Q: What does r2SCAN give for niobium diphosphide [C2/m, no. 12]?
A: The volume per atom is 16.1 A^3/atom.

Task: estimate the PET-MAD-S 1.6 (machine-learned potential) result for Cu2C3S3 [P-1, no. 2] (pressure: 12 GPa).
Answer: volume per atom 11.9 A^3/atom

Task: estimate the MEAM (force field) result for intermetallic Mn2Fe3Co5 [P4/mmm, no. 123].
Answer: volume per atom 11.5 A^3/atom

Task: estimate the r2SCAN result for the magnesium lanthanum lutetium oxide MgLaLuO4 [Aem2, no. 39] (pressure: 4 GPa).
Answer: volume per atom 12.5 A^3/atom

Task: estimate the mBEEF result for Ba2IrNiO6 [Fm-3m].
Answer: volume per atom 13.2 A^3/atom

Task: estimate the MACE-MPA-0 (machine-learned potential) result for the calcium iridium sulfide Ca5Ir3S12 [P-62m, no. 189] ([1-100] axis strained uniaxially by +0.8%).
Answer: volume per atom 20.9 A^3/atom

Task: estimate the PBEsol result for VSn2 [Fddd].
Answer: volume per atom 19.6 A^3/atom
As measured, it has a volume of 20.24 Å³/atom (diffraction).

Q: What does r2SCAN+D4 give for C8H8N2O2 [C2/c, no. 15] (pressure: 4.5 GPa)?
A: The volume per atom is 7.5 A^3/atom.
Experimentally, C8H8N2O2 (C2/c) at ambient pressure has a volume of 9.64 Å³/atom (173 K, diffraction).

Task: estimate the MACE-MPA-0 (machine-learned potential) result for the cesium tantalum vanadium nitride Cs4TaV3N8 [P-4m2, no. 115].
Answer: volume per atom 19.3 A^3/atom

Q: What does HSE06 give for hexagonal Ga2S3 [P61]?
A: The volume per atom is 22.2 A^3/atom.
In experiments on Ga2S3 (Cc), the volume is 21.34 Å³/atom (294 K, diffraction).

Task: estimate the r2SCAN+rVV10 result for the rubidium sodium tantalum oxide RbNaTa2O6 [Amm2, no. 38].
Answer: volume per atom 12.6 A^3/atom

Q: What does HSE06 give for In3Al3P2As4 [P3m1] (-0.75% biaxial strain in the (0001) plane)?
A: The volume per atom is 24.4 A^3/atom.

Q: What does PBEsol give for TiPd2 [I4/mmm] (at 20 GPa)?
A: The volume per atom is 13.7 A^3/atom.

Q: What does vdW-DF2 give for the strontium magnesium phosphide Sr3Mg2P4 [C2/m, no. 12] (ε_biax = -1% in the (100) plane)?
A: The volume per atom is 25.4 A^3/atom.

Task: estimate the r2SCAN result for ordered Sn0.3Ge0.4Si0.3 [Imm2, no. 44] (ε_biax = -0.75% in the (001) plane).
Answer: volume per atom 25.1 A^3/atom

Task: estimate the rVV10 result for yttrium oxide iodide [P4/nmm, no. 129].
Answer: volume per atom 24.1 A^3/atom

Task: estimate the r2SCAN result for iridium monoboride [Cmcm, no. 63] (ε_biax = +1.5% in the (010) plane).
Answer: volume per atom 11.7 A^3/atom

Task: estimate the r2SCAN+D3(BJ) result for C8H7BrO2 [P-1, no. 2] (ε_biax = +2% in the (001) plane).
Answer: volume per atom 10.6 A^3/atom
In experiments on unstrained C8H7BrO2 (P-1), the volume is 10.70 Å³/atom (173 K, diffraction).

Q: What does SevenNet-l3i5 (machine-learned potential) give for intermetallic FeCo3 [Pmmn, no. 59] (pressure: 5 GPa)?
A: The volume per atom is 10.2 A^3/atom.

Task: estimate the PBEsol result for LiBa4Nb3O12 [Im-3m].
Answer: volume per atom 13.6 A^3/atom
As measured, LiBa4Nb3O12 (P63mc) has a volume of 13.91 Å³/atom (diffraction).

Q: What does PET-OMat-S (machine-learned potential) give for the lead titanium tantalum oxide Pb2TiTaO6 [P4/mmm, no. 123]?
A: The volume per atom is 13.2 A^3/atom.

Task: estimate the PBEsol result for Co3Ni2Cu2 [R3m] (at 3 GPa).
Answer: volume per atom 10.5 A^3/atom

Task: estimate the r2SCAN result for VCo3B2 [P6/mmm].
Answer: volume per atom 9.3 A^3/atom

Task: estimate the r2SCAN result for CdHgZn2Te4 [Cm] (-0.5% biaxial strain in the (001) plane).
Answer: volume per atom 31.7 A^3/atom

Q: What does r2SCAN give for Rb2CuAgHfTe4 [C222, no. 21]?
A: The volume per atom is 33.7 A^3/atom.

Q: What does PET-MAD-S 1.6 (machine-learned potential) give for CaYAu2Sn2 [P-3m1]?
A: The volume per atom is 24.3 A^3/atom.

Q: What does r2SCAN give for intermetallic WPt4 [I4/m, no. 87] (ε_biax = +1.2% in the (110) plane)?
A: The volume per atom is 15.4 A^3/atom.

Task: estimate the MACE-MPA-0 (machine-learned potential) result for the hafnium zirconium titanium oxide Hf2ZrTiO8 [P-42m, no. 111] (ε_biax = +0.5% in the (001) plane).
Answer: volume per atom 11.1 A^3/atom

Q: What does HSE06 give for Cs2TeO2F4 [I4/mmm]?
A: The volume per atom is 22.4 A^3/atom.

Task: estimate the SevenNet-l3i5 (machine-learned potential) result for Sr2Mg2ZnAu3Al4 [Cm, no. 8].
Answer: volume per atom 22.0 A^3/atom

Task: estimate the MACE-MPA-0 (machine-learned potential) result for chalcopyrite BeCN2.
Answer: volume per atom 6.1 A^3/atom

Task: estimate the PBEsol result for Ag2TlInS4 [I-4].
Answer: volume per atom 24.4 A^3/atom